Computed values

Within GW (G₀W₀@PBEsol), ordered Zr$_{0.5}$Hf$_{0.5}$O$_{2}$ (P$\bar{4}$m2) (+2% (001) biaxial strain) is found to have a calculated min. direct gap of 5.622 eV.
Within HSE06, Hf2ZrTiS8 (P-42m) (at 5 GPa) is found to have a calculated min. direct gap of 1.467 eV.
Within PBE0@PBE, GaIn$_{2}$N$_{3}$ (P3m1) is found to have a calculated min. direct gap of 1.732 eV.
Cs2AuCuO2 (C2/m) was studied in PBEsol, where its calculated min. direct gap equals 1.232 eV.
Within PBE+D3(BJ), ordered InP$_{0.5}$As$_{0.5}$ (P$\bar{4}$m2) (remark: doubtful: the gap is so narrow that the bands may be crossed or inverted) is found to have a calculated min. direct gap of 0.083 eV.
Within HSE06, wurtzite LaN is found to have a calculated min. direct gap of 2.424 eV.
ordered Ga$_{0.5}$Al$_{0.5}$Sb (P3m1) was studied in GW (G₀W₀@PBE), where its calculated min. direct gap equals 0.737 eV.
Within PBE, wurtzite MgTe (P6$_{3}$mc) (starting from the wurtzite structure) is found to have a calculated min. direct gap of 2.365 eV. Experimentally, MgTe (P63mc) has a band gap of 3.49 eV (β, wurtzite, direct).
Al5As4Sb (I-4m2) (-1% biaxial strain in the (001) plane) was studied in HSEsol, where its calculated min. direct gap equals 1.832 eV.
MgO (P63mc) (on the lattice of ZnO) was studied in HSE06, where its calculated min. direct gap equals 5.057 eV. Experimentally, unstrained MgO (magnesia, Fm-3m) has a band gap of 7.8 eV.
Within HSE06, ordered Rb$_{0.6}$Na$_{0.4}$Br (I4/mmm) (+1.5% (001) biaxial strain) is found to have a calculated min. direct gap of 4.918 eV.
Within PBEsol, GaN$_{3}$Sc$_{2}$ (P$\bar{3}$m1) is found to have a calculated min. direct gap of 1.950 eV.
Hg2Zn3SeTe4 (Imm2) was studied in HSEsol, where its calculated min. direct gap equals 0.931 eV.
Within HSEsol, As$_{3}$Ga$_{2}$In (Imm2) (-0.5% (010) biaxial strain) is found to have a calculated min. direct gap of 0.857 eV.
In<sub>2</sub>GaAlO<sub>6</sub> (Cm) (under biaxial strain of -3.6% in the (100) plane, other dimensions fixed) was studied in HSE06@PBE, where its calculated min. direct gap equals 3.733 eV.
Within HSE06@PBE, ordered Mg$_{0.2}$Zn$_{0.8}$O (I$\bar{4}$) is found to have a calculated min. direct gap of 2.957 eV. When Mg0.2Zn0.8O (alloy, Fm-3m) is measured, the smallest direct gap is 4.73 eV (film, abstract says band gap).
ilmenite NaSbO3 (R-3) was studied in PBE0@PBE, where its calculated min. direct gap equals 5.123 eV. Measurements on it find a band gap of 3.6 eV (ilmenite).
Br$_{4}$Na$_{2}$Zn (Pnma) (+1.6% (001) biaxial strain, out-of-plane dimension fixed) was studied in PBE+D3, where its calculated min. direct gap equals 3.781 eV.
HgLiO (C2/c) (external pressure of 2.5 GPa) was studied in optB88-vdW, where its calculated min. direct gap equals 1.148 eV.
Within GLLB-SC, Rb2Sn2O3 (R-3m) (+0.5% biaxial strain in the (0001) plane) is found to have a calculated min. direct gap of 2.694 eV.
Within LDA, Ge$_{2}$Te$_{5}$Y$_{2}$ (P$\bar{3}$m1) (+3% (0001) biaxial strain) is found to have a calculated min. direct gap of 0.609 eV.
Within HSE06, La$_{2}$O$_{7}$TaY (Cmmm) is found to have a calculated min. direct gap of 4.792 eV.
Within PBEsol, HfSi7C8 (P3m1) is found to have a calculated min. direct gap of 1.237 eV.
K2S3 (Cmc21) (+3% biaxial strain in the (001) plane) was studied in HSE06@PBE, where its calculated min. direct gap equals 2.400 eV.